{"compound": "NbS3-I", "space_group": "P-1", "method": "r²SCAN+rVV10", "net spin moment [μB/atom]": 0.00}
{"compound": "O4 Sn1 Zr1", "space_group": "P-421m", "system": "temperature: 300", "method": "Boltzmann equation in PET-MAD, on a structure that the potential relaxed and DFT didn't", "off-diagonal fraction κ_OD/κ_L at room temperature (phonon Boltzmann transport, MLFF) [%]": 2.00, "relative weight of the four-phonon channel in the scattering of phonons that carry heat, from MLIP-based Boltzmann transport at room temperature [%]": 4.0, "phonon MFP at 50% of cumulative κ_L at room temperature from the Boltzmann transport equation with an MLIP [nm]": 42.2, "a-axis lattice thermal conductivity at room temperature (BTE, machine-learned potential) [W m-1 K-1]": 20.40, "lattice thermal conductivity κ_b at room temperature from BTE calculations with an ML potential [W m-1 K-1]": 20.40, "phonon thermal conductivity along the c axis at room temperature from the BTE with an ML potential [W m-1 K-1]": 24.52}
{"compound": "chalcopyrite MgSiN2", "system": "temperature: 300, grain: 20", "method": "r2SCAN meta-GGA", "r2SCAN Boltzmann-transport lattice thermal conductivity κ_l along the best-conducting direction at room temperature [W m-1 K-1]": 65.94, "isotropic average of the lattice thermal conductivity tensor at room temperature without isotopic disorder (phonon Boltzmann equation, r2SCAN meta-GGA) [W m-1 K-1]": 67.87, "proportion of heat-carrying phonon scattering due to four-phonon interactions in an r2SCAN BTE calculation at room temperature [%]": 1.9, "Λ_50 at room temperature (phonon BTE, r2SCAN) [nm]": 123.1, "a-axis lattice thermal conductivity at room temperature (r2SCAN, phonon BTE) [W m-1 K-1]": 65.94, "r2SCAN lattice thermal conductivity κ_L in the b direction at room temperature from the phonon Boltzmann equation [W m-1 K-1]": 65.94, "experiment": "MgSiN2 (Pna21): thermal conductivity 23 W/(m K) (polycrystal, 300 K)"}
{"compound": "B1 Mo1 O4", "space_group": "I41/amd", "method": "r²SCAN+U", "computed lowest direct bandgap [eV]": 1.86, "computed band gap with SOC [eV]": 1.77}
{"compound": "Ba2 N8 Si5(100) surface", "space_group": "Pmn21", "method": "r2SCAN meta-GGA", "surface energy γ [J m⁻²]": 1.76}
{"compound": "Au1 Cs1 Te2 Zn1", "space_group": "Cmme", "system": "temperature: 300", "method": "Boltzmann equation in PET-MAD, on a structure that the potential relaxed and DFT didn't", "direction-averaged lattice thermal conductivity at room temperature from the phonon BTE with a machine-learning interatomic potential [W m-1 K-1]": 0.44, "lattice thermal conductivity (LTC) along the highest-LTC direction, MLFF-based BTE, 300 K [W m-1 K-1]": 0.56, "LTC in the most thermally resistive direction at room temperature from the phonon Boltzmann equation with MLIP force constants [W m-1 K-1]": 0.25, "κ_L,max/κ_L,min at room temperature (MLIP, BTE)": 2.27, "mean lattice contribution to the thermal conductivity at room temperature with all elements monoisotopic (Boltzmann equation, machine-learnt potential) [W m-1 K-1]": 0.44, "mean relative phonon linewidth at room temperature (BTE, machine-learning potential) [%]": 6.86}
{"compound": "Ge3 N4 Na1", "space_group": "Pbca", "method": "HSE06 hybrid DFT", "computed E_g [eV]": 3.61}
{"compound": "B6 Mo1 Ti1 V1", "space_group": "P6mm", "method": "r2SCAN meta-GGA", "density [g/cc]": 5.76, "formation energy ΔE_cp relative to the most competing phases [meV per atom]": 53, "cohesion energy [eV per atom]": 6.52, "density of states at the Fermi level [per eV per atom]": 0.35}
{"compound": "Au1 K2", "space_group": "Fm-3m", "method": "r2SCAN meta-GGA", "density [g/cc]": 3.66, "cohesion energy [eV per atom]": 1.89, "density of states at the Fermi level [per eV per atom]": 0.567}
{"compound": "Mg2 Ni1 O3", "space_group": "P63/mmc", "method": "r²SCAN+U", "cell volume per atom [Å^3/atom]": 9.3}
{"compound": "Hf2 Tc1 Ti1", "space_group": "Fm-3m", "method": "DFT (PBEsol)", "bulk modulus [GPa]": 148}
{"compound": "Na1 O2 Ta1", "space_group": "P21/m", "method": "r2SCAN meta-GGA", "bulk modulus [GPa]": 145}